DFT results

DFT (PBE) gives YTaO₄ in Cmmm, orthorhombic a shear sound speed (polycrystalline) of 3.391 km s⁻¹ and a θ_D from elastic constants of 473.3 K. PET-OMat-S+D3(BJ) (machine-learned potential) predicts that Y2ScInN4 in Cccm has a shear sound speed (polycrystalline) of 4.233 km s⁻¹ and a θ_D from elastic constants of 590.1 K. DFT (PBEsol) predicts that RbAg₂I₃ in Cmcm, orthorhombic has a shear sound speed (polycrystalline) of 1.082 km s⁻¹ and a θ_D from elastic constants of 107.8 K. DFT (PBEsol) gives In₂Al₂PAs₃ in Pmm2, orthorhombic a shear sound speed (polycrystalline) of 2.723 km s⁻¹ and a θ_D from elastic constants of 310.4 K. GFN1-xTB (tight binding) predicts that ordered Sn₀.₅Si₂.₅N₄ in R-3m, rhombohedral has a shear sound speed (polycrystalline) of 6.047 km s⁻¹ and a θ_D from elastic constants of 945.8 K. DFT (PBEsol) predicts that ordered InSe₀.₂₅S₀.₇₅ in Pm, monoclinic has a shear sound speed (polycrystalline) of 1.914 km s⁻¹ and a θ_D from elastic constants of 220.1 K. SevenNet-l3i5 (machine-learned potential) predicts that beta-Sn₃N₄ has a shear sound speed (polycrystalline) of 2.531 km s⁻¹ and a θ_D from elastic constants of 326.9 K. When CdTe (cubic, F-43m) is measured, the Debye temperature is 160 K. When CdTe (zincblende, F-43m) is measured, the transverse speed of sound is 1.7 km/s (300 K). rVV10 gives rock-salt CdTe in Fm-3m, cubic a shear sound speed (polycrystalline) of 1.664 km s⁻¹ and a θ_D from elastic constants of 180.2 K. RPBE predicts that ordered Sn₀.₅Ge₀.₂₅Si₀.₂₅ in R3m, rhombohedral has a shear sound speed (polycrystalline) of 2.293 km s⁻¹ and a θ_D from elastic constants of 243.1 K. DFT-LDA gives ordered AlAs₀.₂₅Sb₀.₇₅ in R3m, rhombohedral a shear sound speed (polycrystalline) of 2.834 km s⁻¹ and a θ_D from elastic constants of 313.3 K. In the lab, SnO2 (P42/mnm) shows a Debye temperature of 555 K (single crystal, from elastic constants, from ultrasonic elastic constants). In the lab, SnO2 (rutile, P42/mnm) shows a transverse speed of sound of 3.84 km/s. vdW-DF predicts that alpha-PbO2-type SnO2 in Pbcn has a shear sound speed (polycrystalline) of 3.232 km s⁻¹ and a θ_D from elastic constants of 455.7 K. Experiment gives HfN (B1, Fm-3m) a Debye temperature of 421 K (calorimetric, computed per mole of metal atoms, not per mole of all atoms, low-temperature specific heat). DFT (PBEsol) gives HfN in F-43m a shear sound speed (polycrystalline) of 2.804 km s⁻¹ and a θ_D from elastic constants of 384.4 K. DFT (PBE) predicts that ordered AlAs₀.₅Sb₀.₅ in P-4m2, tetragonal has a shear sound speed (polycrystalline) of 2.935 km s⁻¹ and a θ_D from elastic constants of 324.4 K. DFT-LDA predicts that Zn3SeTe2 in Imm2 has a shear sound speed (polycrystalline) of 2.193 km s⁻¹ and a θ_D from elastic constants of 248.1 K. DFT-LDA gives ordered AlP₀.₇₅As₀.₂₅ in Pmm2, orthorhombic a shear sound speed (polycrystalline) of 4.056 km s⁻¹ and a θ_D from elastic constants of 489.6 K. r2SCAN meta-GGA predicts that LaYTa₂O₈ in C2, monoclinic has a shear sound speed (polycrystalline) of 2.979 km s⁻¹ and a θ_D from elastic constants of 421.1 K. DFT (PBEsol) gives Al₄P₂AsSb in P-42m, tetragonal a shear sound speed (polycrystalline) of 3.425 km s⁻¹ and a θ_D from elastic constants of 398.6 K. r2SCAN meta-GGA predicts that AlNi in P4/mmm, tetragonal (in the AlCu lattice) has a shear sound speed (polycrystalline) of 3.174 km s⁻¹ and a θ_D from elastic constants of 448.1 K. DFT (PBEsol) predicts that Co3PbN in Pm-3m has a shear sound speed (polycrystalline) of 2.505 km s⁻¹ and a θ_D from elastic constants of 369.9 K. MACE-MPA-0 (machine-learned potential) predicts that YLuSi₂O₇ in C2/m, monoclinic has a shear sound speed (polycrystalline) of 3.568 km s⁻¹ and a θ_D from elastic constants of 504.1 K. DFT (PBEsol) predicts that MgMnSeTe in Pmm2, orthorhombic (remark: not the ground state) has a shear sound speed (polycrystalline) of 1.714 km s⁻¹ and a θ_D from elastic constants of 188.8 K. DFT (PBEsol) predicts that Al₃SbAs₂ in I-4m2, tetragonal has a shear sound speed (polycrystalline) of 2.995 km s⁻¹ and a θ_D from elastic constants of 340.0 K. In the lab, Ge (Fd-3m) shows a transverse speed of sound of 3.1 km/s (293 K) and a Debye temperature of 374 K (compiled low-temperature limit). CHGNet 0.3.0 (machine-learned potential) gives Ge a shear sound speed (polycrystalline) of 0.924 km s⁻¹ and a θ_D from elastic constants of 109.1 K. In the lab, AlP (F-43m) shows a Debye temperature of 687 K (300 K). DFT (PBEsol) predicts that 2H-AlP has a shear sound speed (polycrystalline) of 4.330 km s⁻¹ and a θ_D from elastic constants of 525.3 K.